Computed values

Calculations on AlGaNSb (space group P-6m2, No. 187) with DFT-PBE yield a crystal density of 4.504 g/cc, an average nearest-neighbour interatomic distance of 2.496 Å, a lattice parameter a of 4.323 Å, a unit-cell parameter c of 5.296 Å and a mean bond length between the Sb site and its 5 nearest neighbours of 2.557 Å.
Calculations on Na2H2SbCl (space group Pm, No. 6) (external pressure of 1 GPa) with DFT-PBE yield a crystal density of 2.777 g/cc, an average nearest-neighbour interatomic distance of 2.175 Å, a minimum first-shell distance around Na of 2.390 Å, a maximum first-shell bond length around sodium of 3.359 Å and a change in cell volume of -12.28 %.
With DFT-PBE, we obtain for antifluorite sodium sulphide (-0.8% isotropic strain within the (001) plane) a crystal density of 1.856 g/cc, an average nearest-neighbour interatomic distance of 2.830 Å, a minimum first-shell distance around Na of 2.830 Å, a maximum first-shell bond length around sodium of 2.830 Å and an out-of-plane strain normal to (001) of 0.470 %. In experiments on unstrained Na2S (cubic, Fm-3m), the density is 1.856 g/cm³ (287 K).
With DFT (LDA), we obtain for Fe2RhPd3Ni2 (space group Pmmm) a crystal density of 10.87 g/cc, an average nearest-neighbour interatomic distance of 2.568 Å, a lattice parameter a of 3.572 Å, a b-axis lattice constant of 3.750 Å, a unit-cell parameter c of 7.428 Å and a mean bond length between the Rh site and its 12 nearest neighbours of 2.592 Å.
With PBE+D3(BJ), we obtain for MoTiSSe3 (space group P3m1, No. 156) a crystal density of 5.829 g/cc, an average nearest-neighbour interatomic distance of 2.494 Å, a lattice parameter a of 3.324 Å, a unit-cell parameter c of 12.29 Å and a mean bond length between the Ti site and its 6 nearest neighbours of 2.481 Å.
Calculations on Al2SbP (space group R3m) with DFT-PBEsol yield a crystal density of 3.484 g/cc, an average nearest-neighbour interatomic distance of 2.450 Å, a lattice parameter a of 4.106 Å, a unit-cell parameter c of 20.24 Å and a mean bond length between the Sb site and its 4 nearest neighbours of 2.607 Å.
With DFT (r2SCAN), we obtain for Lu2Pd2Sn intermetallic (space group P4/mbm, No. 127) a crystal density of 10.84 g/cc, an average nearest-neighbour interatomic distance of 2.826 Å, a lattice parameter a of 7.590 Å, a unit-cell parameter c of 3.623 Å and a mean bond length between the Sn site and its 14 nearest neighbours of 3.283 Å.
With PBE+D3(BJ), we obtain for AlB2As3 (space group P-6m2) a crystal density of 4.318 g/cc, an average nearest-neighbour interatomic distance of 2.092 Å, a lattice parameter a of 3.382 Å, a unit-cell parameter c of 21.23 Å and a mean bond length between the As site and its 3 nearest neighbours of 2.152 Å.
Calculations on CuBS2 (space group Amm2, No. 38) with rev-vdW-DF2 yield a crystal density of 3.658 g/cc, an average nearest-neighbour interatomic distance of 1.937 Å, a lattice parameter a of 3.094 Å, a b-axis lattice constant of 3.562 Å, a unit-cell parameter c of 11.41 Å and a mean bond length between the Cu site and its 5 nearest neighbours of 2.407 Å.
Calculations on the sodium chromium fluoride NaCrF3 (space group Cmcm, No. 63) with DFT-PBE yield a crystal density of 3.446 g/cc, an average nearest-neighbour interatomic distance of 2.151 Å, a lattice parameter a of 3.271 Å, a b-axis lattice constant of 10.18 Å, a unit-cell parameter c of 7.639 Å and a mean bond length between the Cr site and its 6 nearest neighbours of 2.114 Å.
Calculations on CrB-type calcium monosilicide with DFT-PBE yield a crystal density of 2.377 g/cc, an average nearest-neighbour interatomic distance of 2.769 Å, a lattice parameter a of 4.543 Å, a b-axis lattice constant of 10.75 Å, a unit-cell parameter c of 3.900 Å and a mean bond length between the Ca site and its 15 nearest neighbours of 3.474 Å. As measured, it has a density of 2.39 g/cm³ (orthorhombic, 298 K) and a = 4.59, b = 10.795, c = 3.91 Å (diffraction, on the paper's own axes).
Calculations on Bi2SeTe2 (space group C2/m, No. 12) with PBE+D3(BJ) yield a crystal density of 8.130 g/cc, an average nearest-neighbour interatomic distance of 2.907 Å, a lattice parameter a of 15.40 Å, a b-axis lattice constant of 4.219 Å, a unit-cell parameter c of 9.475 Å and an angle β between the conventional lattice vectors a and c of 93.34 degrees. In the lab, Bi2SeTe2 (kawazulite, R-3m) shows a density of 8.08 g/cm³ (calculated from X-ray cell).